{"compound": "rhombohedral LaAlO3", "space_group": "R-3c", "system": "+2% uniaxial strain along [11-20], other dimensions held", "method": "DD-PBE0", "computed smallest direct gap [eV]": 5.575, "measured": "unstrained LaAlO3 (rhombohedral perovskite, R-3c): band gap 5.5 eV (single crystal, 300 K, VUV optical absorption)"}
{"compound": "Ca2InO3F", "space_group": "P4/nmm", "method": "HISS", "computed band gap [eV]": 4.47}
{"compound": "cubic CuNi4W", "space_group": "F-43m", "method": "optB86b-vdW", "energy of formation [eV/atom]": 0.06}
{"compound": "tetragonal FeMn2Ti3", "space_group": "P4/mmm", "system": "(001)-plane biaxial strain: -3%", "method": "DFT-PBEsol", "density of states within about 0.2 eV of the Fermi level [states/eV per atom]": 0.852, "largest spin moment on one atom [μB]": 0.000, "energy relative to the unstrained cell [meV/atom]": 28.13, "mean in-plane stress, positive in tension [GPa]": -12.66}
{"compound": "monoclinic RhV4", "space_group": "C2/m", "method": "MACE-MPA-0 (machine-learned potential)", "energy of formation [eV/atom]": -0.21}
{"compound": "Hf2Ta3N4", "space_group": "P-3m1", "system": "on the lattice of Hf2Zr3N4", "method": "DFT-HSE06", "density of states within about 0.2 eV of the Fermi level [states/eV per atom]": 0.284}
{"compound": "B19 PdTi", "space_group": "Pmma", "method": "HISS", "remark": "without LO-TO splitting", "top optical phonon [cm-1]": 256}
{"compound": "monoclinic Al5Cu3", "space_group": "P2/m", "method": "vdW-DF2", "density of states within about 0.2 eV of the Fermi level [states/eV per atom]": 0.302}
{"compound": "monoclinic Ca6S3SeTe2", "space_group": "C2", "method": "DFT-r2SCAN", "hole mass (harmonic mean over directions) [m_e]": 0.434, "highest zone-centre vibration of the computed cell [cm⁻¹]": 261.6, "energy of mixing from Ca6SeTe5 and Ca6SeS5 in the C2/m structure [meV/atom]": 48.61}
{"compound": "trigonal CO2Ti6", "space_group": "P-31m", "method": "DFT-r2SCAN", "remark": "doubtful", "resistivity from phonons at 300 K (in the basal plane) [μΩ cm]": 127.7, "resistivity from phonons at 300 K (along c) [μΩ cm]": 121.4, "electron-phonon coupling constant λ": 0.995, "electrons' mean free path at 300 K [nm]": 1.329}
{"compound": "orthorhombic FeSe2", "method": "DFT-PBEsol", "bulk modulus [GPa]": 139, "measured": "bulk modulus 121.6 GPa (marcasite type (ferroselite), single crystal, 298 K, second-order Birch-Murnaghan fit to 46 GPa, X-ray diffraction under pressure)"}
{"compound": "orthorhombic AuV", "space_group": "Pmma", "method": "DFT-PBEsol", "remark": "without LO-TO splitting", "top optical phonon [cm-1]": 245}